Simulation summary

WC predicts that Pb3CdSn2Se6 (Cmmm) (remark: doubtful) has a density of states within about 0.4 eV of the Fermi energy of 0.070 states/eV per atom.
HSE06@PBE gives HfNF (P-1) (under biaxial strain of -1% in the (001) plane) a calculated band gap of 4.25 eV.
PBE0+D3(BJ) predicts that TaVO5 (Pmn21) ((010) in-plane biaxial strain of +1.6%, no out-of-plane cell relaxation) has a calculated band gap of 3.88 eV.
GW (G0W0 from PBE) gives GeSi3 (P3m1) (under biaxial strain of +3% in the (0001) plane) a calculated band gap of 0.62 eV.
GGA-PBEsol predicts that Sn4S7Se (R3m) (+1.2% uniaxial strain along [11-20]) has a calculated band gap of 0.81 eV.
GGA-PBEsol predicts that GeTi3O8 (C222) has a lowest Γ-point phonon frequency excluding acoustic modes (imaginary reported as negative) of 121.0 cm-1, an average ε∞ of 5.995 and a long-wavelength refractive index n∞ averaged over polarisation directions of 2.448.
HSE06@PBE gives Al5InAs6 (P31m) a calculated smallest direct gap of 2.246 eV.
r²SCAN gives Fe4Ni (R-3m) (remark: doubtful: it includes the strain energy of another functional's geometry) a ΔEf of -0.03 eV per atom.
GGA-PBEsol gives Sr2ZrTiO6 (Pmm2) a lattice parameter along the a axis of 4.008 angstrom, a cell parameter along the b axis of 7.945 angstrom, a cell parameter along the c axis of 4.122 angstrom, a theoretical density of 5.191 g/cm^3, an avg. NN distance rNN of 2.073 angstrom and a minimum pair distance r_min around Ti sites of 1.817 angstrom.
GGA-PBE predicts that yttrium nitride (YN) (P63/mmc) (initially NiAs-type) has a theoretical density of 5.659 g/cm^3, an avg. NN distance rNN of 2.475 angstrom, a lattice parameter along the a axis of 3.411 angstrom, a cell parameter along the c axis of 5.996 angstrom and a minimum pair distance r_min around Y sites of 2.475 angstrom. In the lab, YN (cubic, Fm-3m) shows a density of 5.9 g/cm³ (theoretical (fully dense) density).
GGA-PBE predicts that HfPdSi (Pnma) (+0.75% shear deformation between [001] and [010]) has a strain energy per atom of 0.282 meV per atom and a shear stress τ of 0.743 GPa.
PBE+D3(BJ) predicts that lanthanum tritelluride (LaTe3) (Cmcm) (uniaxially strained by +1% along [010]) has a density of states within about 0.2 eV of the Fermi energy of 0.238 states/eV per atom, a strain energy per atom of 0.471 meV per atom and a uniaxial stress (+ tensile, − compressive) of 0.523 GPa.
GGA-PBEsol predicts that a 2D form of palladium ditelluride (PdTe2) (in-plane εxx = εyy = -2%) has a lowest Γ-point phonon frequency excluding acoustic modes (imaginary reported as negative) of 61.58 cm-1.
r²SCAN gives IrCu3Al8 (C222) (under biaxial strain of +1.5% in the (010) plane) a lattice parameter along the a axis of 4.933 angstrom, a cell parameter along the b axis of 8.366 angstrom, a cell parameter along the c axis of 8.736 angstrom, a theoretical density of 5.515 g/cm^3, an avg. NN distance rNN of 2.538 angstrom and a smallest first-neighbour distance of iridium of 2.467 angstrom.
GGA-PBEsol gives CoPt3Al6 (P3m1) ((0001) in-plane biaxial strain of +2.4%, no out-of-plane cell relaxation) an avg. NN distance rNN of 2.505 angstrom, a smallest first-neighbour distance of cobalt of 2.418 angstrom and a longest Co bond length in the first coordination shell of 2.895 angstrom.
PBE+D3(BJ) gives Mo2Se3Te (P3m1) (under biaxial strain of +2.4% in the (0001) plane) a relative change in the (0001) interplanar spacing of -0.978 %.
GGA-PBEsol gives tantalum phosphide (TaP) (P-6m2) a theoretical density of 11.35 g/cm^3, an avg. NN distance rNN of 2.519 angstrom, a lattice parameter along the a axis of 3.285 angstrom, a cell parameter along the c axis of 3.316 angstrom and an average P-site bond length (6 nearest neighbors) of 2.519 angstrom. Experimentally, TaP (I41md) has a density of 11.1 g/cm³ (given as specific gravity).
GGA-PBEsol predicts that Li3Al2Bi2 (C2/m) has an average Bi-site bond length (8 nearest neighbors) of 3.008 angstrom.
MACE-MPA-0 (machine-learned potential) predicts that PtPdSi2 (Cc) has an arithmetic mean of the Voigt and Reuss shear moduli of 64.10 GPa and a Young's modulus (Voigt–Reuss–Hill average) of 170.4 GPa.
SCAN predicts that Sr3FeN3 (P63/m) (lattice parameters set to Ba3FeN3 values) (remark: doubtful) has a density of states within about 0.4 eV of the Fermi energy of 0.147 states/eV per atom.
PET-OMAD-S (machine-learned potential) predicts that rutile tin dioxide has an average volume per atom of 12.2 Å^3/atom. In the lab, it shows a volume of 11.92 Å³/atom (diffraction).
PET-MAD-S 1.6 (machine-learned potential) gives Cs4ZnCl6 (Im-3m) an arithmetic mean of the Voigt and Reuss shear moduli of 9.84 GPa, a Young's modulus (Voigt–Reuss–Hill average) of 23.65 GPa, an elastic stiffness coefficient c11 of 22.51 GPa, an elastic stiffness coefficient c12 of 8.52 GPa and an elastic stiffness coefficient c44 of 12.37 GPa.
GGA-PBEsol predicts that Sr2BiTaO6 (Pmm2) (pressure: 6 GPa) has a longest O bond length in the first coordination shell of 2.353 angstrom and a volume strain εV of -7.901 %.
GGA-PBEsol predicts that VWO5 (I4mm) (lattice parameters set to HfWO5 values) has a net spin moment of 0.13 μB per atom.
GGA-PBEsol gives Mg2TlAlCl8 (Cmmm) (pressure: 0.5 GPa) (remark: doubtful) a harmonic average of the effective mass of holes over crystal directions of 0.604 m_e.
r²SCAN predicts that GeSi5N8 (Pm) (remark: without LO-TO splitting) has a highest optical phonon frequency at Γ of 1060 cm-1.
GGA-PBEsol gives CoAg3Cu2Sn6 (P-3m1) an average volume per atom of 19.9 Å^3/atom.
GGA-PBEsol predicts that Sn2SSe (R-3m) (lattice parameters set to Pb2SSe values) has a bulk modulus of 41 GPa.
GGA-PBEsol gives MgZnBi4O12 (Pm) (-1.6% biaxial strain in the (001) plane) a strain energy per atom of 4.463 meV per atom and a mean in-plane stress σ∥ (positive = tensile) of -3.441 GPa.
GGA-PBEsol predicts that WMoSi4 (Cmmm) (remark: doubtful) has a density of states within about 0.2 eV of the Fermi energy of 0.087 states/eV per atom.
PET-OMAD-S (machine-learned potential) gives HgZnSe2 (P3m1) an arithmetic mean of the Voigt and Reuss shear moduli of 19.08 GPa, a Young's modulus (Voigt–Reuss–Hill average) of 51.30 GPa, an elastic stiffness coefficient c11 of 77.39 GPa, an elastic stiffness coefficient c12 of 43.49 GPa, an elastic stiffness coefficient c13 of 38.65 GPa and an elastic stiffness coefficient c33 of 100.9 GPa.
GGA-PBEsol gives Au4Ag5Sn3 (P3m1) (under biaxial strain of +2.4% in the (0001) plane) a relative change in the (0001) interplanar spacing of -1.920 %.